DFT results

In2Te (C2/m, monoclinic), -4.5% biaxial strain in the (001) plane by r²SCAN (remark: without LO-TO splitting) → maximum zone-center phonon frequency (no LO-TO splitting) 142 cm⁻¹
Pb2Sn2SeTe3 (R3m, rhombohedral) by r2SCAN+rVV10+SOC (remark: doubtful: it includes the strain energy of another functional's geometry) → enthalpy of formation -0.37 eV per atom
magnesium hexafluorogermanate (Fm-3m, cubic), on the lattice of MgTiF6 by GW (G₀W₀@r2SCAN) → calculated minimum direct band gap 10.70 eV
LaBN2 (R-3m), -2.25% biaxial strain in the (10-10) plane by vdW-DF-C09 → strain energy per atom 10.43 meV/atom, direction-averaged in-plane stress σip (positive for tension) -4.312 GPa
LaTaO4 (Cmc21) by SevenNet-0 (machine-learned potential) → volume per atom 14.1 Å³ per atom [lab value: volume = 13.72 Å³/atom (diffraction)]
AlGa3N2P2 (Cm, monoclinic), +1.5% uniaxial strain along [010] by PET-OMat-S+D3(BJ) (machine-learned potential) → volume per atom 15.3 Å³ per atom
ordered Sn0.125Ge0.125Si0.75 (Pmm2, orthorhombic), at 2 GPa by PET-OMAD-S (machine-learned potential) (remark: without LO-TO splitting) → maximum zone-center phonon frequency (no LO-TO splitting) 488 cm⁻¹
3R-molybdenum diselenide (R3m, rhombohedral), -1% uniaxial strain along [11-20] by HSE06+D3 → volume per atom 20.0 Å³ per atom
Zn7HgS6Te2 (P3m1, trigonal), +1% biaxial strain in the (0001) plane by r²SCAN → lattice parameter along the a axis 4.021 Å, lattice parameter c 26.04 Å, D_calc 5.034 g/cc, mean nearest-neighbour distance 2.387 Å, minimum first-shell distance around Te 2.560 Å, distance from Te to its farthest first-shell neighbor 2.643 Å
Al4GaPAs4 (R3m) by GFN1-xTB (tight binding) → lowest zone-centre optic mode frequency (negative when imaginary) 37.71 cm⁻¹
Ti3ZnAlIn (I4/mmm) by r²SCAN → enthalpy of formation -0.30 eV per atom
Bi2O3 (Fdd2) by r²SCAN (remark: doubtful: it relaxed to a cell whose proportions differ from the given one's by over 8%) → volume per atom 24.4 Å³ per atom [lab value: Bi2O3 (P-421c): volume = 16.91 Å³/atom (diffraction)]